First-principles data

intermetallic NiPtPd8Bi2 [C2/m, no. 12], external pressure of 6 GPa; PBEsol; frequency of the lowest Γ-point optical mode (negative values denote imaginary frequencies): 77.25 cm-1
intermetallic Au3Cu5 [Cmmm, no. 65]; r²SCAN; volume per atom: 13.8 Å³ per atom
chromium iridium selenide CrIrSe [Cmcm, no. 63]; rVV10; bulk modulus: 66 GPa
nickel tin oxide NiSnO3 [R-3, no. 148], uniaxial [11-20] strain of -0.75%; rigid-ion Morse (force field) (remark: without LO-TO splitting); ω_max(Γ): 761 cm-1
YPdAs [F-43m]; PET-MAD-S 1.6+D3(BJ) (machine-learned potential); frequency of the lowest Γ-point optical mode (negative values denote imaginary frequencies): 147.0 cm-1
beryllium mercury zinc sulfide BeHg2ZnS4 [P3m1, no. 156]; PBEsol; formation enthalpy: -0.48 eV/atom
2H-SnS2 [P-3m1, no. 164]; HSE06+D3; frequency of the lowest Γ-point optical mode (negative values denote imaginary frequencies): 205.9 cm-1
gallium aluminum nitride GaAl3N4 [P3m1, no. 156]; HSEsol; calculated direct gap Eg,dir: 4.672 eV [lab value: GaAl3N4 (alloy, P63mc): band gap = 5.2 eV (film, doped, 295 K, photoluminescence)]
intermetallic AgCu5 [P4/mmm, no. 123], +1.5% axial strain along [110] at fixed cross-section; r²SCAN; frequency of the lowest Γ-point optical mode (negative values denote imaginary frequencies): 75.86 cm-1
scandium cadmium aluminum oxide ScCdAlO4 [R3m, no. 160]; PET-OMAD-S (machine-learned potential); C44: 20.35 GPa; Poisson's ratio (Hill): 0.393; longitudinal wave speed cL in a polycrystal: 6.554 km/s; isotropic aggregate VS: 2.750 km/s; Debye characteristic temperature from elastic data: 407.4 K
tungsten titanium carbide WTiC2 [P-6, no. 174]; r²SCAN; formation enthalpy: -0.06 eV/atom
intermetallic Ag5Zn [Pmmm, no. 47]; HSE06; calculated bandgap energy: 0.00 eV
intermetallic La2YGa [P4/mmm, no. 123]; HSE06; C33: 78.30 GPa; C44: 37.82 GPa; Poisson's ratio (Hill): 0.207; longitudinal wave speed cL in a polycrystal: 3.638 km/s; isotropic aggregate VS: 2.212 km/s; Debye characteristic temperature from elastic data: 235.7 K
BaAu2SiO3Se [P1, no. 1]; HSE06; calculated bandgap energy: 1.84 eV
Si5C [P-6m2, no. 187], -3% axial strain along [1-100] at fixed cross-section; PBEsol; calculated bandgap energy: 0.00 eV
Mg2Pd3Ga [P-3m1]; PET-OMAD-S (machine-learned potential); C11: 179.0 GPa; C12: 96.52 GPa; C13: 69.03 GPa; C33: 201.5 GPa; C44: 18.57 GPa